{"compound": "Mn₂AuC", "space_group": "C2/m", "method": "PBEsol+SOC", "magnetic moment [μB/atom]": 1.28}
{"compound": "VCr₃B₂", "space_group": "Fmm2", "system": "uniaxial strain ∥ [001]: +0.8%", "method": "hybrid DFT (HSE06)", "average volume per atom [Å³ per atom]": 9.4}
{"compound": "TiMo₃C₂N₂", "space_group": "I4/mmm", "method": "hybrid DFT (HSE06)", "calculated E_gap [eV]": 0.00}
{"compound": "MnFe₂In", "space_group": "Fm3̄m", "method": "hybrid DFT (HSE06)", "remark": "doubtful: it includes the strain energy of another functional's geometry", "enthalpy of formation [eV atom⁻¹]": 0.57}
{"compound": "MgSrCu₂", "space_group": "P6₃/mmc", "method": "DFT (r2SCAN)", "D(E) averaged from about 0.2 eV below to about 0.2 eV above EF [states/eV per atom]": 0.442}
{"compound": "K2InBiIBr5", "space_group": "P1", "method": "DFT (r2SCAN)", "εs": 17.6}
{"compound": "MoOBr2I2", "space_group": "C2/m", "method": "vdW-DF-cx", "average volume per atom [Å³ per atom]": 27.6}
{"compound": "CdAu2F8", "space_group": "C2/m", "method": "r2SCAN+rVV10", "remark": "without LO-TO splitting", "highest phonon wavenumber at q = 0 (without LO–TO splitting) [cm^-1]": 602}
{"compound": "La2PdAgGe2", "space_group": "P-6m2", "method": "MACE-MPA-0 (machine-learned potential)", "wavenumber of the lowest-lying optical phonon at the Brillouin zone centre (negative if imaginary) [cm^-1]": -25.82}
{"compound": "beta-divanadium hydride", "space_group": "C2/m", "method": "N12", "average volume per atom [Å³ per atom]": 9.3}
{"compound": "Co2NiSn3", "space_group": "C2/m", "method": "DFT-PBEsol", "Debye temperature from elastic wave velocities [K]": 248.4}
{"compound": "zinc silicon nitride", "space_group": "I4̄2d", "system": "under an applied pressure of 5 GPa", "method": "evGW0@PBEsol", "calculated lowest direct bandgap [eV]": 4.892}
{"compound": "ordered Sn₀.₂₅Ge₀.₇₅O₂", "space_group": "R3̄", "method": "PET-OMat-S (machine-learned potential)", "average volume per atom [Å³ per atom]": 9.6}
{"compound": "silver hexathiohypodiphosphate", "space_group": "Imm2", "system": "same cell size and shape as Ag₂AsS₃", "method": "optB88-vdW", "D(E) averaged from about 0.2 eV below to about 0.2 eV above EF [states/eV per atom]": 0.554}
{"compound": "Zr₃Ir₂PdAl₃", "space_group": "P6̄2m", "method": "hybrid DFT (HSE06)", "calculated E_gap [eV]": 0.00}
{"compound": "Zn₂Sn₂As₃Sb", "space_group": "C2", "method": "DFT (r2SCAN)", "lattice parameter a [angstrom]": 13.38, "b lattice parameter [angstrom]": 5.975, "c-axis length [angstrom]": 5.981, "calculated density [g/cm³]": 5.543, "mean distance to the closest neighbouring atom [angstrom]": 2.528, "conventional unit cell angle β [degrees]": 116.5}
{"compound": "ordered GaAs₀.₂Sb₀.₈", "space_group": "Cm", "method": "DFT-PBEsol", "incompressibility [GPa]": 54}
{"compound": "FrTl₂NbS₄", "space_group": "I4̄2m", "system": "uniaxial strain ∥ [110]: +1.6%", "method": "r2SCANh", "calculated lowest direct bandgap [eV]": 3.397}
{"compound": "Ca₄N₂BrI", "space_group": "R3̄m", "method": "DFT (LDA)", "calculated lowest direct bandgap [eV]": 2.348}
{"compound": "FeCo2PdN", "space_group": "P4/mmm", "system": "+3.38% shear strain between [110] and [001]", "method": "DFT (r2SCAN)", "remark": "without LO-TO splitting", "highest phonon wavenumber at q = 0 (without LO–TO splitting) [cm^-1]": 662}
{"compound": "silicon", "space_group": "C2/m", "system": "under an applied pressure of 0.5 GPa", "method": "EDIP (force field)", "average volume per atom [Å³ per atom]": 21.2, "lab value": "Si (Fd-3m) at ambient pressure: volume = 20.02 Å³/atom (diffraction)"}
{"compound": "Zr₂As", "space_group": "I4/mmm", "system": "uniaxial strain ∥ [001]: +1%", "method": "hybrid DFT (HSE06)", "remark": "without LO-TO splitting", "highest phonon wavenumber at q = 0 (without LO–TO splitting) [cm^-1]": 304}
{"compound": "RhCu₂", "space_group": "P6̄2m", "method": "DFT-PBEsol", "magnetic moment [μB/atom]": 0.02}
{"compound": "In₂NSb", "space_group": "P3m1", "system": "same cell size and shape as In₂NAs", "method": "DFT (r2SCAN)", "remark": "without LO-TO splitting", "highest phonon wavenumber at q = 0 (without LO–TO splitting) [cm^-1]": 561}
{"compound": "Ag₃TaS₃Se", "space_group": "R3m", "method": "DFT (LDA)", "enthalpy of formation [eV atom⁻¹]": -0.48}
{"compound": "TaMo₂", "space_group": "P4/mmm", "method": "DFT (r2SCAN)", "average volume per atom [Å³ per atom]": 16.3}
{"compound": "TiNiGe", "space_group": "Pnma", "system": "(001) biaxial strain, ε = +0.75%", "method": "AM05", "E(ε) − E(0) [meV/atom]": 1.385, "average in-plane normal stress (+ tensile, − compressive) [GPa]": 2.215}
{"compound": "Ba2ScSbO6", "space_group": "Fm-3m", "method": "DFT-PBEsol", "εs": 23.0, "lab value": "Ba2ScSbO6 (tetragonal): static permittivity = 24.3 (at 1 MHz)"}
{"compound": "SrMg2TeO6", "space_group": "R-3", "method": "DFT-PBEsol", "εs": 11.9}
{"compound": "Cd₂Be₂S₃Se", "space_group": "R3m", "system": "uniaxial strain ∥ [11̄00]: -1.5%", "method": "r2SCAN+rVV10", "E(ε) − E(0) [meV/atom]": 1.024, "σ (uniaxial, tension positive) [GPa]": -1.086}
{"compound": "TiWSe₂Te₂", "space_group": "P6̄m2", "method": "r2SCAN+rVV10", "D(E) averaged from about 0.2 eV below to about 0.2 eV above EF [states/eV per atom]": 0.294}
{"compound": "Pb₃GeO₆", "space_group": "R3̄", "method": "TPSS", "electron band mass [mₑ]": 2.29}